CuSn4 [P4/nbm] / PET-OMat-S (machine-learned potential) / volume 24.5 Å³ per atom
Heusler Mn2VAl [Fm-3m] / DFT (PBEsol) (remark: doubtful) / volume 11.9 Å³ per atom
TiMo3 [Immm] / r2SCAN meta-GGA / volume 15.6 Å³ per atom
matlockite-type BaFCl / DFT (PBEsol) / volume 22.8 Å³ per atom; vs experiment: volume 23.25 Å³/atom (diffraction)
Zr3N2 [Immm] / PET-OMAD-S (machine-learned potential) / volume 14.2 Å³ per atom
ZrTiGe2O8 [Cmm2] / PET-OMAD-S+D3(BJ) (machine-learned potential) / volume 10.3 Å³ per atom
InGaAl2S4Se2 [Cm] / MACE-MPA-0+D3(BJ) (machine-learned potential) / volume 22.0 Å³ per atom
Ti5AlPb2 [I4/mcm] / SevenNet-l3i5 (machine-learned potential) / volume 18.6 Å³ per atom
Sb2SnSe5 [P1] / r2SCAN+D3(BJ) / volume 33.3 Å³ per atom
InGa2Al2P5 [I-4m2] / DFT (PBEsol) / volume 21.2 Å³ per atom
ZrNbFe2P2 [Pmn21] / WC / volume 13.1 Å³ per atom
KCuC2 [P4/mmm] / HSE06 hybrid DFT / volume 23.1 Å³ per atom; vs experiment: KCuC2 (P42/mmc): volume 22.92 Å³/atom (diffraction)
Ba3CaPd2O6 [C2] / vdW-DF-cx / volume 16.3 Å³ per atom
LaY2Li2Ag [I4mm] / BEEF-vdW / volume 26.2 Å³ per atom
K2O6IBr [R3m] / DFT (PBEsol) / volume 16.9 Å³ per atom
SrCuBi [Cmcm] / HSEsol / volume 26.9 Å³ per atom
SnTiS2Se2 [P-1] / r2SCAN+D3(BJ) / volume 22.7 Å³ per atom
V2Ru4GaSi [P42/mmc] / r2SCAN meta-GGA / volume 13.1 Å³ per atom
Sc12Ga2AlZn [Imm2] / DFT (PBEsol) / volume 20.5 Å³ per atom
Cu2HgSiSe2Te2 [Aem2] / DFT (PBEsol) / volume 24.8 Å³ per atom
KBaMo6Te6 [P-6] / DFT (PBEsol) / volume 25.4 Å³ per atom
Y2FeRu3As2P2 [C2] / MACE-MPA-0 (machine-learned potential) / volume 16.3 Å³ per atom
TiPtPdAu [I-4m2] / PET-OMat-S (machine-learned potential) / volume 15.8 Å³ per atom
Fe5Co [P-3m1] / MEAM (force field) / volume 11.7 Å³ per atom